Q: What does PET-OMAD-S (machine-learned potential) give for Ta2Nb2Si3Ge in Pm (remark: without LO-TO splitting)?
A: The highest phonon wavenumber at q = 0 (without LO–TO splitting) is 422 cm-1.

Q: What does BLYP give for Cu3Au-type Pt3In (remark: doubtful)?
A: The near-Fermi-level density of states (DOS, window half-width ≈ 0.2 eV) is 0.873 states/eV per atom.

Task: estimate the DFT (PBEsol) result for an atomically thin sheet of Bi2BrICl4 (remark: doubtful).
Answer: CBM depth below vacuum 4.3 eV

Q: What does PET-OMat-S+D3(BJ) (machine-learned potential) give for Cd3Zn3STe5 in P3m1?
A: The bulk modulus is 46 GPa.

Task: estimate the PET-MAD-S 1.6 (machine-learned potential) result for Ge7Sn in P3m1.
Answer: enthalpy of formation 0.0 eV atom⁻¹

Q: What does GLLB-SC give for Ge4SSe3 in P21 (-2.4% strain applied along the [010] axis)?
A: The calculated E_g^dir is 1.545 eV.

Task: estimate the r2SCAN meta-GGA result for Na2Li4MnO5 in I4mm.
Answer: net magnetization 0.2 μ_B/atom

Task: estimate the DFT (PBEsol) result for Fe3MnPtNi in P4mm (remark: doubtful).
Answer: net magnetization 1.0 μ_B/atom

Task: estimate the DFT (PBEsol) result for SrCaRu2O6 in Amm2 (-0.8% strain applied along the [001] axis) (remark: doubtful: the k-mesh, or the interpolation on it, may be too coarse).
Answer: near-Fermi-level density of states (DOS, window half-width ≈ 0.2 eV) 0.671 states/eV per atom and highest spin moment of any atom 0.001 μB

Task: estimate the PET-MAD-S 1.6 (machine-learned potential) result for Mg3ZnO4 in Pm-3m.
Answer: cell volume per atom 9 Å^3/atom

Task: estimate the DFT (PBEsol) result for Mg2SSe in P-4m2 (+0.8% uniaxial strain along [001]).
Answer: unit cell dimension a 4.084 Å, length of lattice vector c 5.828 Å, density ρ 2.726 g/cm3, average nearest-neighbor distance 2.487 Å, minimum first-shell distance around Se 2.554 Å and longest Se–X distance (X = first-shell neighbor) 2.554 Å

Q: What does MACE-MPA-0+D3(BJ) (machine-learned potential) give for BiSb3SeTe5 in R3m ((0001) plane strained biaxially by -1%)?
A: The strain energy is 1.102 meV per atom and the average in-plane stress (tensile positive) is -0.570 GPa.

Task: estimate the r2SCAN meta-GGA result for 2H beta-CuCNS.
Answer: lowest optical phonon frequency at Γ (imaginary shown as negative) 29.47 cm-1

Task: estimate the PET-MAD-S 1.6 (machine-learned potential) result for Cs4WSeO6 in P3.
Answer: bulk modulus 23 GPa

Task: estimate the HSE06@PBE result for Ba3ReH7 in P63/mmc.
Answer: calculated band-gap energy 1.1 eV

Task: estimate the DFT (PBE) result for Zr2N2O in P1 (-1.5% strain applied along the [001] axis) (remark: doubtful).
Answer: hole eff. mass (directional harmonic avg.) 0.949 mₑ

Q: What does DFT (PBEsol) give for HfPdAl in F-43m (in the unit cell of HfAuAl)?
A: The near-Fermi-level density of states (DOS, window half-width ≈ 0.2 eV) is 1.770 states/eV per atom and the mean Fermi velocity ⟨v_F⟩ is 1.536 10⁵ m/s.

Q: What does WC give for WMo3Ru4 in P-6m2?
A: The calculated band-gap energy is 0.0 eV.

Task: estimate the DFT-LDA result for LiZnSb in P4/nmm (+1.5% biaxial strain in the (100) plane) (remark: doubtful).
Answer: near-Fermi-level density of states (DOS, window half-width ≈ 0.2 eV) 0.085 states/eV per atom

Task: estimate the DFT (PBEsol) result for Hf3Co3Ge2Si in P-62m (in the unit cell of Ti3Co3Ge2Si).
Answer: density of states at the Fermi level 0.773 states/eV per atom

Q: What does r2SCAN meta-GGA give for t-hafnia?
A: The cell volume per atom is 11 Å^3/atom.
As measured, HfO2 (P21/c) has a volume of 11.53 Å³/atom (diffraction).

Task: estimate the DFT (PBEsol) result for Fe2Co3Pt3 in P-4m2.
Answer: cell volume per atom 13 Å^3/atom

Q: What does PBE+D3 give for gallium phosphide (GaP) in R-3m?
A: The bulk modulus is 77 GPa.
In the lab, GaP (zinc blende, F-43m) shows a bulk modulus of 87.5 GPa (single crystal, single-crystal XRD in diamond anvil cell).

Q: What does PBE+U give for CsMnTiF7 in Cmcm?
A: The net magnetization is 0.5 μ_B/atom.

Q: What does PET-OMat-S (machine-learned potential) give for Tl2ZnCl4 in P21 (remark: without LO-TO splitting)?
A: The highest phonon wavenumber at q = 0 (without LO–TO splitting) is 277 cm-1.

Task: estimate the DFT (PBE) result for Mg3CdZn2O6 in Cm (+2% biaxial strain in the (001) plane).
Answer: cell volume per atom 13 Å^3/atom

Q: What does WC give for MoCo2 in P63/mmc (in the unit cell of TaCo2)?
A: The net magnetization is 0.6 μ_B/atom.

Task: estimate the r2SCAN meta-GGA result for CaCoO3 in Pm-3m (at 12 gigapascals).
Answer: near-Fermi-level density of states (DOS, window half-width ≈ 0.2 eV) 0.571 states/eV per atom, DOS spin polarization near E_F -75.75 % and highest spin moment of any atom 1.970 μB

Task: estimate the rSCAN result for a sheet of Cd2AsI (remark: doubtful).
Answer: CBM depth below vacuum 3.9 eV

Task: estimate the SCAN result for Cs2AgGaCl6 in P-3m1 (+0.8% strain applied along the [0001] axis) (remark: doubtful).
Answer: hole eff. mass (directional harmonic avg.) 5.006 mₑ

Q: What does r2SCAN+D4 give for aluminum antimonide (AlSb) (in the unit cell of GaSb)?
A: The m_e* is 0.31 mₑ.
Experiment gives unstrained AlSb (F-43m) an electron mass of 0.3 m_e (approximate).

Q: What does r2SCAN+rVV10 give for H2SeO4 in P212121 (+1% [010] uniaxial strain, lateral dimensions fixed) (remark: doubtful)?
A: The hole eff. mass (directional harmonic avg.) is 4.414 mₑ.